Simulation summary

HfMnCuRh (space group F-43m) by PET-OMat-S (machine-learned potential) -> average volume per atom 16 A^3/atom
FrNa2AsS4 (space group I-42m, No. 121) by r2SCAN -> average volume per atom 29 A^3/atom
MgGa2GeN4 (space group I-42m) by PET-OMAD-S (machine-learned potential) -> average volume per atom 12 A^3/atom
MgZnO2 (space group I4_1/amd, No. 141), -0.8% [001] uniaxial strain by r2SCAN -> average volume per atom 9 A^3/atom
Ti2C (space group Pbcn) by LAK -> average volume per atom 13 A^3/atom
calcium zinc oxysulfide (space group P6_3mc, No. 186) by MACE-MPA-0 (machine-learned potential) -> average volume per atom 18 A^3/atom
BaMgO2 (space group P4/nmm) by PBEsol -> average volume per atom 15 A^3/atom
ScVO4 (space group P2/c), -0.8% uniaxial strain along [010] by r2SCAN -> average volume per atom 10 A^3/atom; vs experiment: unstrained ScVO4 (I41/amd): volume 11.72 Å³/atom (diffraction)
Ba2AlSi (space group Amm2, No. 38) by PBEsol -> average volume per atom 33 A^3/atom
Nb3Mo (space group C2/m, No. 12) by PBEsol -> average volume per atom 17 A^3/atom
CuAl (space group P4_2/mmc, No. 131) by HSE06 -> average volume per atom 14 A^3/atom; vs experiment: CuAl (C2/m): volume 14.03 Å³/atom (diffraction)
NbAu4 (space group I4/m, No. 87) by HSEsol -> average volume per atom 17 A^3/atom
red copper oxide (space group Pn-3m, No. 224), P = 2 GPa by PBEsol -> average volume per atom 12 A^3/atom; vs experiment: Cu2O (Pn-3m) at ambient pressure: volume 12.97 Å³/atom (diffraction)
TaNb2W3 (space group P2/m, No. 10) by PBEsol -> average volume per atom 16 A^3/atom
Na2SnZrSeS3 (space group Pm, No. 6) by SevenNet-l3i5 (machine-learned potential) -> average volume per atom 24 A^3/atom
CaInAlCl4F2 (space group C2) by HISS -> average volume per atom 25 A^3/atom
SrMg2SnSi (space group I4mm, No. 107) by PET-OMAD-S (machine-learned potential) -> average volume per atom 25 A^3/atom
Sc2Cu3In2 (space group R-3m, No. 166) by HSE12s -> average volume per atom 19 A^3/atom
LiYS2 (space group R3m, No. 160) by PBEsol -> average volume per atom 21 A^3/atom
diarsenic triselenide (space group R-3m, No. 166), +3.6% isotropic strain within the (0001) plane by r²SCAN+D3(BJ) -> average volume per atom 24 A^3/atom; vs experiment: unstrained As2Se3 (P21/c): volume 25.62 Å³/atom (diffraction)
ZrAgZnIn (space group P4mm) by PBEsol -> average volume per atom 18 A^3/atom
β-cristobalite silicon(IV) oxide (space group I-42d, No. 122), +1% [110] uniaxial strain by optB88-vdW -> average volume per atom 14 A^3/atom; vs experiment: unstrained SiO2 (P3221): volume 12.55 Å³/atom (diffraction)
SnVS3Se (space group P3m1, No. 156) by HSE06+D3(BJ) -> average volume per atom 19 A^3/atom
LaAlTe2 (space group Pm) by SCAN0 -> average volume per atom 29 A^3/atom
LaZrSi (space group P4/nmm) by LAK -> average volume per atom 26 A^3/atom
akimotoite (magnesium metasilicate) (space group R-3, No. 148) by r2SCAN -> average volume per atom 9 A^3/atom; vs experiment: volume 8.75 Å³/atom (diffraction)
MnNi2 (space group C2/m) by SevenNet-0 (machine-learned potential) (remark: not the ground state) -> average volume per atom 12 A^3/atom
Ru2Pt3Ag (space group P4/mmm, No. 123) by LDA -> average volume per atom 14 A^3/atom
RbPbTlBr6 (space group P312, No. 149), +0.75% isotropic strain within the (11-20) plane by PET-OMAD-S (machine-learned potential) -> average volume per atom 39 A^3/atom
Ba2Ag5LaSe5S (space group Cm, No. 8), -0.5% isotropic strain within the (010) plane by r2SCAN -> average volume per atom 26 A^3/atom
rutile tin(IV) oxide (space group P4_2/mnm, No. 136), +3% isotropic strain within the (100) plane by PET-OMAD-S+D3(BJ) (machine-learned potential) -> average volume per atom 12 A^3/atom; vs experiment: unstrained SnO2 (P42/mnm): volume 11.92 Å³/atom (diffraction)
W5Nb3 (space group Pm, No. 6) by r2SCAN -> average volume per atom 17 A^3/atom